{"compound": "nickeline (NiAs)", "space_group": "P63/mmc", "method": "DFT-r2SCAN", "average volume per atom [A^3/atom]": 14.1, "experiment": "volume 14.07 Å³/atom (diffraction)"}
{"compound": "zinc-blende indium phosphide", "space_group": "No. 216", "method": "SevenNet-0+D3(BJ) (machine-learned potential)", "average volume per atom [A^3/atom]": 25.5, "experiment": "volume 25.27 Å³/atom (diffraction)"}
{"compound": "rock-salt tantalum carbide", "space_group": "No. 225", "method": "DFT-PBEsol", "average volume per atom [A^3/atom]": 10.9, "experiment": "volume 11.04 Å³/atom (diffraction)"}
{"compound": "PdNiGe2", "space_group": "No. 31", "method": "DFT-PBEsol", "average volume per atom [A^3/atom]": 14.7}